## PbZnTe2 [I4/mcm], at 3 GPa
AM05 results
V/N: 26.3 Å³ per atom

## rhombohedral Rb2O6IBr [R3m]
r2SCAN results
V/N: 18.5 Å³ per atom

## tetragonal Mg2RbAsSe [I-4m2], biaxially strained by -0.5% in the (001) plane
PBEsol results
V/N: 31.5 Å³ per atom

## 2H-ZnSe
rSCAN results
V/N: 22.6 Å³ per atom
measured: volume 22.39 Å³/atom (diffraction)

## Ta2O5 [Pmm2], at 20 GPa
PET-OMat-S (machine-learned potential) results
V/N: 11.7 Å³ per atom
measured: Ta2O5 (Pmmm) at ambient pressure: volume 12.73 Å³/atom (diffraction)

## tetragonal ordered Zr0.2Ti0.8N [I4/m], biaxially strained by +2% in the (001) plane
PBEsol results
V/N: 10.2 Å³ per atom

## monoclinic SnAg4SrO4 [C2]
MACE-MPA-0 (machine-learned potential) results
V/N: 18.5 Å³ per atom

## monoclinic ZnCdMg2O4 [Pm], biaxially strained by -0.8% in the (001) plane
MACE-MPA-0 (machine-learned potential) results
V/N: 13.2 Å³ per atom